First-principles data

crystal  symmetry  system  functional  remark  result  lab value
LiScNiSn  F-43m  -  HSE06 hybrid DFT  doubtful  electron band mass 0.65 m_0  -
LiYS2  I4_1/amd  under biaxial strain of +1.6% in the (001) plane, other dimensions fixed  r2SCAN meta-GGA  -  low-frequency dielectric constant 25  -
RbLi2O3  Imm2  -  GGA-PBEsol  -  average volume per atom 14 A^3/atom  -
NbOCl2Br  C2/m  -  rVV10  -  average volume per atom 24 A^3/atom  -
ordered Hf0.25Ti0.75RhAs  P-43m  -  GGA-PBEsol  -  average volume per atom 17 A^3/atom  -
LiSrP  R-3m  -  SOGGA  -  average volume per atom 26 A^3/atom  -
ordered Cd0.5Zn0.5PbAs2  I-4  -  HSE06 hybrid DFT  -  average volume per atom 28 A^3/atom  -
TiMoCN  P-3m1  -  HSE12  -  theoretical energy band gap 0.0 eV  -
ThTlInF6  P-6  under biaxial strain of +3% in the (0001) plane, other dimensions fixed  N12  -  mean electronic dielectric constant ε_∞ 3.110; orientationally averaged refractive index in the long-wavelength limit 1.763  -
chalcopyrite ZnSiN2  -  -  GGA-PBEsol  -  heat of formation -0.9 eV/atom  -
Sr2MgAlIn2  Cm  -  r2SCAN+SOC  doubtful: it includes the strain energy of another functional's geometry  energy relative to the composition-weighted average of Sr2MgIn3 and Sr2MgAl3 in their Cm forms -6.814 meV/atom  -
In4Se3  R-3m  -  PET-MAD-S 1.6 (machine-learned potential)  -  lowest zone-centre optic mode frequency (negative when imaginary) -37.78 cm^-1  -
SiTe2  I-42d  [001] axis strained uniaxially by +0.8%  r2SCAN meta-GGA  -  lowest zone-centre optic mode frequency (negative when imaginary) 46.76 cm^-1; κ_l,avg (300 K) 3.070 W/(m·K); κ_L perpendicular to c at 300 K 2.794 W/(m·K); lattice thermal conductivity κ_L along c at 300 K 3.621 W/(m·K); average lattice thermal conductivity of the isotopically pure crystal at 300 K 3.176 W/(m·K)  -
ZnSc4Zr  P4/mmm  -  GGA-PBEsol  without LO-TO splitting  ω_max(Γ) 192 cm^-1  -
Ba2In2O5  C2/m  -  GGA-PBEsol  doubtful: two programs disagree under PBEsol  hole effective mass (harmonic mean over directions) 1.394 m_0  -
Li3NbV2Co3Al3  Imm2  -  HSE06 hybrid DFT  -  average volume per atom 12 A^3/atom  -
VO2At  Cmcm  on the lattice of TaO2At  DFT-LDA  -  density of states within about 0.2 eV of the Fermi energy 0.454 states/eV per atom  -
Ba2RuRhPb2  P-4m2  -  HSE06 hybrid DFT  -  density of states within about 0.2 eV of the Fermi energy 0.611 states/eV per atom; VRH shear modulus G 20.25 GPa; VRH-averaged elastic modulus E 50.84 GPa; elastic tensor component C11 94.50 GPa; elastic tensor component C12 34.25 GPa; elastic tensor component C13 17.24 GPa  -
Co2CdGe2  C2/m  -  SG4  -  average volume per atom 15 A^3/atom  -
ordered Mg0.25Cd0.75Se0.25Te0.75  Amm2  -  DFT-LDA  -  average volume per atom 31 A^3/atom  -
Ba2TlNbO6  Fm-3m  -  GGA-PBEsol  doubtful  hole effective mass (harmonic mean over directions) 0.651 m_0  -
V3W5  Im-3m  under biaxial strain of +1.5% in the (110) plane, other dimensions fixed  PET-OMat-S (machine-learned potential)  -  lowest zone-centre optic mode frequency (negative when imaginary) 135.0 cm^-1  -
ZrAl2Si  I4/mmm  -  r2SCAN meta-GGA  -  bulk resistivity × MFP, basal plane 14.57 10⁻¹⁶ Ω m²; ρλ figure of merit for c-axis transport 10.82 10⁻¹⁶ Ω m²  -
ScCuAl2  P4/mmm  -  GGA-PBEsol  -  density of states within about 0.2 eV of the Fermi energy 0.517 states/eV per atom; mean Fermi velocity ⟨v_F⟩ 5.541 10⁵ m/s; VRH shear modulus G 65.30 GPa; VRH-averaged elastic modulus E 160.4 GPa; elastic tensor component C11 165.4 GPa; elastic tensor component C12 68.28 GPa  -
TaPt2Ag  P4/mmm  -  r2SCAN meta-GGA  -  average volume per atom 16 A^3/atom  -
CsRbTe  P4_2/mmc  -  r2SCAN meta-GGA  -  electron band mass 0.33 m_0  -
LuInSe2  R-3m  -  GGA-PBEsol  -  electron band mass 0.54 m_0  -
Y2GeO5  Cmc2_1  ε_biax = +2% in the (001) plane  r2SCAN meta-GGA  -  average volume per atom 14 A^3/atom  unstrained Y2GeO5 (C2/c): volume 14.09 Å³/atom (300 K, diffraction)
SrBe2PAs  I4mm  -  WC+SOC  -  hole effective mass (harmonic mean over directions) 0.171 m_0  -
Hf3W2  R-3m  -  HSE06 hybrid DFT  -  compression modulus 161 GPa  -
GaS2  P1  -  HSE06 hybrid DFT  doubtful  average volume per atom 24 A^3/atom  -
ordered Cs0.5Rb1.5SbF5  Amm2  -  r2SCAN meta-GGA  -  heat of formation -2.8 eV/atom  -